Calculated properties

1. CuNbO$_3$ in R3c, rhombohedral: PBEsol volume 10.9 Å³/atom [measured: CuNbO3 (C2/m): volume = 13.54 Å³/atom (diffraction)]
2. Pb3ZrTi2O9 in P4/mmm: PBEsol volume 12.8 Å³/atom
3. BaSrBi in Imm2, orthorhombic, biaxially strained by -1.2% in the (100) plane: PET-OMat-S (machine-learned potential) volume 42.9 Å³/atom
4. BiSe in Fm-3m, at 2 GPa: rSCAN volume 27.8 Å³/atom [measured: BiSe (Fm-3m) at ambient pressure: volume = 26.87 Å³/atom (diffraction)]